Simulation summary

With WC, we obtain for AlCoN2Ti4 (P-6m2, hexagonal) (uniaxially strained by +3% along [0001]) a mean atomic volume of 12.4 Å³ per atom.
Calculations on indium fluoride (P-3m1, trigonal) (under 12 GPa pressure) with MACE-MPA-0 (machine-learned potential) yield a mean atomic volume of 12.1 Å³ per atom. Experimentally, InF3 (R-3c) at ambient pressure has a volume of 15.19 Å³/atom (diffraction).
Calculations on AlInPt (F-43m, cubic) with GGA-PBEsol yield a mean atomic volume of 19.4 Å³ per atom.
With GGA-PBEsol, we obtain for GaScO3 (R3c) a mean atomic volume of 10.7 Å³ per atom.
Calculations on WO3 (Cmcm) with r²SCAN+D3(BJ) yield a mean atomic volume of 15.9 Å³ per atom. As measured, WO3 (P21/c) has a volume of 13.22 Å³/atom (diffraction).
With GGA-PBE, we obtain for LaLiO6TiZr (P2/m, monoclinic) a mean atomic volume of 12.7 Å³ per atom.
With rigid-ion Morse (force field), we obtain for MgCoO2 (R3m) (remark: not the ground state) a mean atomic volume of 12.1 Å³ per atom.
Calculations on LaSb2 (Cmcm) (+0.5% biaxial strain in the (001) plane) with GGA-PBEsol yield a mean atomic volume of 28.5 Å³ per atom.
Calculations on Al5CuNi (R3m, rhombohedral) with PET-OMat-S (machine-learned potential) yield a mean atomic volume of 14.5 Å³ per atom.
With SevenNet-0 (machine-learned potential), we obtain for Ba2HfO6Zr (P4/mmm, tetragonal) a mean atomic volume of 15.1 Å³ per atom.
Calculations on Cd2Te3Zn (I-4m2, tetragonal) (under 4 GPa pressure) with SevenNet-0+D3(BJ) (machine-learned potential) yield a mean atomic volume of 30.0 Å³ per atom.
Calculations on tin dioxide (P3221, trigonal) with SevenNet-0+D3(BJ) (machine-learned potential) yield a mean atomic volume of 15.8 Å³ per atom. Experimentally, SnO2 (P42/mnm) has a volume of 11.91 Å³/atom (diffraction).
With PET-OMat-S (machine-learned potential), we obtain for AsGa3P2 (Imm2, orthorhombic) a mean atomic volume of 21.8 Å³ per atom.
Calculations on ErFe2Si3 (I4/mmm, tetragonal) with GGA-PBE yield a mean atomic volume of 15.1 Å³ per atom.
Calculations on Cd2SSe (P3m1) (at 2 GPa) with SevenNet-l3i5 (machine-learned potential) yield a mean atomic volume of 27.0 Å³ per atom.
With GGA-PBE, we obtain for AgAl9CuIr (P4mm, tetragonal) ((001) biaxial strain, ε = +1.5%) a mean atomic volume of 15.8 Å³ per atom.
With GGA-PBE, we obtain for AuIn (P4/mmm, tetragonal) a mean atomic volume of 21.5 Å³ per atom.
Calculations on wurtzite mercury telluride with PBE+D3 yield a mean atomic volume of 35.6 Å³ per atom. Measurements on HgTe (F-43m) find a volume of 33.85 Å³/atom (diffraction).
With GGA-PBEsol, we obtain for FeLa2NaO6 (R-3, rhombohedral) ((11-20) biaxial strain, ε = +1%) a mean atomic volume of 12.2 Å³ per atom.
Calculations on Mg6S7Zn (R-3m, rhombohedral) with GGA-PBE yield a mean atomic volume of 17.6 Å³ per atom.
Calculations on ordered Hf0.5Zr0.5O2 (P-4m2, tetragonal) with GGA-PBEsol yield a mean atomic volume of 10.9 Å³ per atom.
Calculations on sodium thioantimonate (I-43m, cubic) with PBEsol+D3 yield a mean atomic volume of 21.9 Å³ per atom. In the lab, Na3SbS4 (P-421c) shows a volume of 23.39 Å³/atom (diffraction).
With GGA-PBE, we obtain for ordered Ga1.5Al0.5O3 (Cm, monoclinic) (uniaxially strained by -3.6% along [010]) a mean atomic volume of 10.5 Å³ per atom.
With r²SCAN+D4, we obtain for CdSe (P63/mmc) a mean atomic volume of 23.1 Å³ per atom. In the lab, CdSe (P63mc) shows a volume of 28.05 Å³/atom (diffraction).
Calculations on rock-salt tin selenide (Fm-3m, cubic) ((001) biaxial strain, ε = +0.8%) with GGA-PBE yield a mean atomic volume of 28.6 Å³ per atom. Experiment gives unstrained SnSe (Fm-3m) a volume of 27.27 Å³/atom (diffraction).
Calculations on CuPd2 (Cmcm, orthorhombic) (under 8 GPa pressure) with PET-MAD-S 1.6 (machine-learned potential) yield a mean atomic volume of 13.3 Å³ per atom.
Calculations on niobium carbide (F-43m, cubic) (uniaxially strained by -0.75% along [111]) with PET-OMat-S (machine-learned potential) yield a mean atomic volume of 14.3 Å³ per atom. Experimentally, unstrained NbC (Fm-3m) has a volume of 11.16 Å³/atom (diffraction).
Calculations on CMoW (P3m1, trigonal) with GGA-PBEsol yield a mean atomic volume of 12.3 Å³ per atom.
Calculations on FePtPdNi (Pmmm) (-0.75% biaxial strain in the (010) plane) with LDA yield a mean atomic volume of 12.6 Å³ per atom.
With rSCAN, we obtain for FMg2ScSe3 (P-6m2, hexagonal) a mean atomic volume of 18.3 Å³ per atom.
With MACE-MPA-0 (machine-learned potential), we obtain for rhombohedral sodium nickel oxide a mean atomic volume of 10.3 Å³ per atom. As measured, NaNiO2 (C2/m) has a volume of 9.98 Å³/atom (diffraction).
Calculations on BaCrSb2 (I4/mmm) with GGA-PBEsol yield a mean atomic volume of 28.5 Å³ per atom.